We ran PBEsol on N at the O position (next to 2 Ge and 1 Si) in ordered Ge₀.₅Si₀.₅O₂ (space group P4̄2₁m, No. 113) (N doping level: 6.25%) (remark: doubtful) and found that its largest spin moment on one atom is 0.523 μB. We ran LDA on CeAsS (space group P4/nmm) and found that its largest spin moment on one atom is 0.570 μB. We ran PBE on Br substituting for Se in a sheet of VSe2 (7.14% Br) (remark: doubtful) and found that its largest spin moment on one atom is 1.127 μB. We ran vdW-DF-C09 on α-V₂CuO₆ (100) (slab thickness = 10.0 Å) (remark: doubtful) and found that its largest spin moment on one atom is 0.224 μB. Experimentally, Ni (fcc, Fm-3m) has an ordered moment of 0.6 μB (for Ni, 0 K, neutron diffraction). When body-centered cubic Ni is calculated with LDA, the largest spin moment on one atom is 0.335 μB. We ran r2SCAN on Nb at the Sn position in SnZrBa₂O₆ (space group Fm3̄m, No. 225) (substituted fraction x = 1/4) (remark: doubtful) and found that its largest spin moment on one atom is 0.382 μB. Experimentally, Mn3MgLi2O8 (cation-ordered cubic spinel, P4332) has an ordered moment of 3 μB (powder, for Mn, 1.8 K, SQUID magnetisation isotherm up to 7 T). When Mn₃MgLi₂O₈ (space group R3̄m, No. 166) is calculated with WC, the largest spin moment on one atom is 2.448 μB. When HfFe₂SrO₆ (space group R3, No. 146) is calculated with PBE, the largest spin moment on one atom is 3.729 μB. We ran vdW-DF-cx on VTi₂Hf₂N₅ (space group Imm2, No. 44) (remark: doubtful) and found that its largest spin moment on one atom is 0.366 μB. We ran r2SCAN on a neutral H vacancy defect in alpha-NaH₂N (space group Fddd, No. 70) (supercell size: 32 atoms) (remark: doubtful) and found that its largest spin moment on one atom is 0.600 μB. We ran PBEsol on a neutral H vacancy defect in perovskite MgKH₃ (supercell size: 40 atoms) and found that its largest spin moment on one atom is 0.017 μB. When Hf2ZrTiCl12 (space group P-31m) is calculated with HSE06 (remark: doubtful: the k-mesh, or the interpolation on it, may be too coarse), the largest spin moment on one atom is 0.815 μB. We ran vdW-DF on a nanosheet of 2H-VS₂ (1-layer) and found that its largest spin moment on one atom is 0.952 μB. When a neutral Cd vacancy defect (site 2 of 2) in a sheet of Cd₂AsPSe₆ (supercell size: 30 atoms) is calculated with WC, the largest spin moment on one atom is 0.000 μB. In experiments on FeCu2GeS4 (I-42m), the ordered moment is 3.5 μB (for Fe, give or take 0.3, at 4.2 K, by neutron diffraction, on a powder). When stannite-type FeCu₂GeS₄ is calculated with HSE03 (remark: not the ground state), the largest spin moment on one atom is 3.363 μB. We ran WC on a sheet of CrSiTe3 (space group R-3) (2 layers) and found that its largest spin moment on one atom is 2.852 μB.